| crystal | space group | system | theory | remark | result | experiment |
|---|---|---|---|---|---|---|
| K2TeCl4I2 | I4/m | - | DFT (LDA) | - | calculated band gap 1.9 eV | - |
| C2N2S2Se | Pnma | +3.6% biaxial strain in the (001) plane | r²SCAN+D3(BJ) | - | a 9.995 angstrom; length of lattice vector b 13.37 angstrom; cell length c 4.167 angstrom; mass per unit volume 2.327 g/cm^3; nearest-neighbor distance averaged over all atoms 1.462 angstrom; shortest C–X distance (X in the first shell) 1.163 angstrom | C2N2S2Se (Pnma): a = 9.89, b = 13.036, c = 4.423 Å (diffraction, on the paper's own axes) |
| Zr6VCrMn8 | I4/mmm | - | PBEsol+DMFT | - | largest persistent d-electron local moment in the paramagnet 0.500 Bohr magnetons; maximum instantaneous local moment of a d shell 2.123 Bohr magnetons; quasiparticle mass renormalization 1.503 | - |
| MgRuCo2C | P4/mmm | biaxially strained by +3% in the (001) plane | PBEsol+SOC | - | total magnetic moment per atom 0.4 μ_B/atom | - |
| Ga2SnTe | I-42d | - | DFT-r2SCAN | - | formation enthalpy -0.2 eV per atom | - |
| SrPdSe | I41md | - | vdW-DF2 | - | volume per atom 26 Å^3/atom | - |
| Ti3Ru | Fm-3m | at 5 GPa | SCAN | - | total magnetic moment per atom 0.7 μ_B/atom | - |
| gamma-TiAl | P4/mmm | - | SG4 | - | volume per atom 16 Å^3/atom | - |
| Sb2Te3 | R-3c | under uniaxial strain of -2% in the [1-100] direction | TM | - | calculated band gap 0.3 eV | Sb2Te3 (phase not stated): band gap = 0.3 eV (approximate value, p-type) |
| Pb3HgTe4 | C2/c | P1 order with 42% unlike pairs | DFT-r2SCAN | - | directionally averaged hole effective mass (harmonic mean) 0.272 m₀; configurational energy (C2/m ordering taken as zero) 0.665 meV/atom | - |
| Al6C3N2 | R-3m | - | MACE-MPA-0 (machine-learned potential) | - | elastic constant C44 78.01 GPa; Poisson's ratio (Voigt–Reuss–Hill average) 0.282; aggregate compressional wave velocity VP 10.35 km s⁻¹; polycrystalline shear wave velocity 5.703 km s⁻¹; Debye temperature derived from elastic moduli 837.6 K | - |
| LaInHgTe3 | Cmcm | - | BEEF-vdW | - | Debye temperature derived from elastic moduli 113.8 K | - |
| CaCoRuGe2 | I-4m2 | - | DFT (LDA) | - | calculated band gap 0.0 eV | - |
| In2B2N3Sb | Imm2 | - | DFT-PBEsol | - | electronic DOS in a window of about ±0.2 eV centered on the Fermi energy 0.179 states/eV per atom | - |
| Cd3STe2 | Imm2 | - | DFT-HSE06 | - | calculated band gap 1.4 eV | - |
| CO2 | R-3c | P = 1 GPa | GW (G₀W₀@r²SCAN) | - | calculated band gap 10.6 eV | - |
| HfZrTiTe6 | Cm | under uniaxial strain of +1% in the [010] direction | DFT (LDA) | - | electronic DOS in a window of about ±0.2 eV centered on the Fermi energy 0.362 states/eV per atom | - |
| KAlSe2 | I4/mcm | biaxially strained by -2.4% in the (001) plane | PBEsol+D3(BJ) | - | directionally averaged hole effective mass (harmonic mean) 0.715 m₀; strain-induced change in total energy 7.139 meV/atom; mean biaxial stress (tension positive) -1.914 GPa | - |
| Ca4SbBr5 | C2/m | - | DFT-HSE06 | - | calculated Eg^dir 2.193 eV; directionally averaged hole effective mass (harmonic mean) 0.561 m₀ | - |
| In4B2N4AsP | Cm | - | DFT-PBEsol | - | compression modulus 131 GPa | - |
| Sr2OTe | P4/nmm | - | OFR2 | - | average electron effective mass 0.36 m₀ | - |
| ZrMoWO8 | Cm | under uniaxial strain of +0.75% in the [010] direction | GLLB-SC | doubtful | directionally averaged hole effective mass (harmonic mean) 2.522 m₀ | - |
| CS14 | R-3m | - | HSE06+D3 | - | average electron effective mass 0.67 m₀ | - |
| WNiGa | Cmmm | - | DFT-PBEsol | doubtful: the average over energy may be far from the value at the Fermi level itself, and can even change the other way | electronic DOS in a window of about ±0.2 eV centered on the Fermi energy 0.612 states/eV per atom | - |